{"formula": "Ba₂PtNi", "sg": "R3m, rhombohedral", "case": "neutral H at an interstitial site (Hᵢ), 28-atom host supercell", "xc": "r2SCAN", "largest atomic shift in the host crystal [Å]": 0.100}
{"formula": "SnGe4S3Te2", "sg": "R3m", "case": "(11-20) surface, 4.0 Å film", "xc": "PBEsol", "E_surf [J/m^2]": 0.2}
{"formula": "W₂Mo₅(001) surface", "sg": "I4/mmm, tetragonal", "case": "d_slab = 11.0 Å", "xc": "HSE06", "remark": "doubtful", "electronic density of states near the Fermi level (within about 0.2 eV) [states/eV per atom]": 0.660}
{"formula": "HoAu₂", "sg": "I4/mmm, tetragonal", "xc": "PBEsol+U", "net magnetic moment μ [Bohr magnetons per atom]": 1.3}
{"formula": "Hg2Zn3Se4Te", "sg": "Imm2", "xc": "PBEsol", "remark": "without LO-TO splitting", "highest phonon wavenumber at q = 0 (without LO–TO splitting) [cm-1]": 212}
{"formula": "Hg₂Zn₃SeTe₄", "sg": "Cm, monoclinic", "xc": "PET-MAD-S 1.6 (machine-learned potential)", "volume per atom [Å³ per atom]": 30}
{"formula": "NaMnCl₃", "sg": "R-3, rhombohedral", "xc": "r2SCAN+rVV10", "remark": "doubtful", "electron band mass [m_e]": 5.18}
{"formula": "In₃Al₂As₅", "sg": "I-4m2, tetragonal", "case": "substitutional Si impurity at the In site (Si_{In}) (site 2 of 2), site fraction 1/9", "xc": "HSE06", "substitution energy E_sub [eV]": 1.7}
{"formula": "FeCo₅Zn₂(100) surface", "sg": "I4/mmm, tetragonal", "case": "d_slab = 9.8 Å", "xc": "r2SCAN", "work function [eV]": 4.9}
{"formula": "In₂Te₅", "sg": "C2/m, monoclinic", "case": "atomically thin sheet, thickness 1 layer", "xc": "r2SCAN+D3(BJ)-ATM", "formation energy per atom [eV atom⁻¹]": -0.2}
{"formula": "ScAu₂Al", "sg": "Fm-3m, cubic", "case": "neutral vacant Au site (Va_{Au}), 32-atom host supercell", "xc": "LDA", "electronic density of states near the Fermi level (within about 0.4 eV) [states/eV per atom]": 0.455}
{"formula": "Ti3Pd3Ge2Si", "case": "(10-10) film, about 11 Å thick (on the ordered crystal's own axes), with Sn for the outermost Ge", "xc": "PBEsol", "⟨d_NN⟩ [Å]": 2.534, "thickness excluding van der Waals radii [Å]": 10.37, "substituent–host nearest-neighbor distance in the film [Å]": 2.636}
{"formula": "AgCuS", "sg": "Cmcm", "case": "neutral Ag vacancy, 24-atom cell", "experiment": "undoped AgCuS (room-temperature orthorhombic (beta), Cmc21): band gap 0.9 eV (optical diffuse reflectance)", "xc": "HSE06", "theoretical largest spacing between adjacent energy levels near the Fermi level [eV]": 0.992, "theoretical electronic gap between occupied and empty levels [eV]": 0.000}
{"formula": "MgCrO₄", "sg": "C2/m, monoclinic", "case": "substitutional N impurity at the O site (N_{O}) (site 3 of 5), site fraction 1/32", "xc": "HSE06", "theoretical largest spacing between adjacent energy levels near the Fermi level [eV]": 2.401, "theoretical electronic gap between occupied and empty levels [eV]": 2.401, "cell spin magnetic moment [μ_B]": 1, "highest spin magnetic moment among all atomic sites [μ_B]": 0.602}
{"formula": "BaMg₂Ge₂(100) surface", "sg": "I4/mmm, tetragonal", "case": "d_slab = 9.2 Å", "xc": "LDA", "remark": "doubtful: it includes the strain energy of another functional's geometry", "E_surf [J/m^2]": 1.0}
{"formula": "Zr₆CuAs₂", "case": "(10-10)-oriented slab, film thickness ~13 Å, plane indexed on the ordered lattice, Nb replacing the outermost Zr atoms", "xc": "HSE06", "theoretical bandgap energy [eV]": 0.0}